Simulation summary

We ran BLYP on pseudo-hollandite TlCr5Se8 and found that its μ_spin(Cr) is 2.81 μ_B.

When delafossite CuCrO2 is calculated with B3LYP, the μ_spin(Cr) is 2.47 μ_B. When it is measured, the ordered moment is 2.8 μB (for Cr, give or take 0.2, the largest moment of an elliptical helix, at 5 K, by neutron diffraction, on a single crystal).

When A15 Cr3Si is calculated with revPBE, the μ_spin(Cr) is 0.00 μ_B.

We ran r2SCAN on A15 Cr3Ga (Pm-3n) and found that its μ_spin(Cr) is 2.97 μ_B.

We ran vdW-DF-cx on NaCrSi2O6 pyroxene and found that its μ_spin(Cr) is 2.35 μ_B. As measured, it has an ordered moment of 2.3 μB (for Cr).

When CaTi2O4-type MgCr2O4 is calculated with BEEF-vdW, the μ_spin(Cr) is 2.34 μ_B. In experiments on MgCr2O4 (phase not stated), the ordered moment is 2.63 μB (for Cr, 4.2 K).

When Cr2N (P-31m, No. 162) is calculated with BEEF-vdW, the μ_spin(Cr) is 1.35 μ_B.

When CrOCl (Pmmn, No. 59) is calculated with vdW-DF-cx, the μ_spin(Cr) is 2.34 μ_B.

When Sc3CrO6 (R-3) is calculated with MS2, the μ_spin(Cr) is 2.40 μ_B.

When Cr23C6 (Fm-3m, No. 225) is calculated with BLYP, the μ_spin(Cr) is 0.00 μ_B.

We ran LDA on rock-salt CrN and found that its μ_spin(Cr) is 1.65 μ_B. When it is measured, the ordered moment is 2.4 μB (for Cr, in the orthorhombic phase below the Néel point, by neutron diffraction).

We ran PBE on zircon-type YCrO4 and found that its μ_spin(Cr) is 0.74 μ_B.

We ran OFR2 on CrF2 (P21/c) and found that its μ_spin(Cr) is 3.00 μ_B. Experiment gives it an ordered moment of 3.96 μB (for Cr, 4.2 K).

We ran PBEsol on tongbaite (Cr3C2) and found that its μ_spin(Cr) is 0.00 μ_B and its μ_spin(C) is 0.00 μ_B.

When Cr5Si3 (I4/mcm, No. 140) is calculated with BLYP, the μ_spin(Cr) is 0.00 μ_B and the μ_spin(Si) is 0.00 μ_B.

When spinel CdCr2O4 (Fd-3m) is calculated with BLYP, the μ_spin(Cr) is 2.41 μ_B.

We ran PBE+U on CdCr2S4 thiospinel and found that its μ_spin(Cr) is 2.95 μ_B. In experiments on it, the ordered moment is 3 μB (normal cubic spinel, single crystal, for Cr, 2 K, SQUID magnetometry).

When Cr2O3 (R-3c) is calculated with HSE06, the μ_spin(Cr) is 2.42 μ_B. Experimentally, it has an ordered moment of 2.48 μB (for Cr, spherical neutron polarimetry).

We ran revPBE+D3 on spinel HgCr2S4 (remark: D3 may have made this false) and found that its μ_spin(Cr) is 2.69 μ_B. Measurements on it find an ordered moment of 2.7 μB (for Cr, 1.5 K, neutron powder diffraction).

We ran HSE06 on LiCrGe2O6 (P21/c) and found that its μ_spin(Cr) is 2.41 μ_B. When it is measured, the ordered moment is 2.33 μB (for Cr).

We ran PBE0 on spinel CdCr2Se4 (Fd-3m) and found that its μ_spin(Cr) is 3.03 μ_B.

When Cr5B3 (I4/mcm) is calculated with HSE06, the μ_spin(Cr) is 2.32 μ_B.

When orthorhombic CrAs is calculated with OFR2, the μ_spin(Cr) is 2.31 μ_B and the μ_spin(As) is 0.01 μ_B. In experiments on CrAs (Pnma), the ordered moment is 1.7 μB (MnP type, for Cr, double helical order).

When PdCrO2 delafossite is calculated with r2SCAN, the μ_spin(Cr) is 2.33 μ_B. In the lab, PdCrO2 (R-3m) shows an ordered moment of 2.2 μB (for Cr, at 2 K, by neutron diffraction, on a single crystal).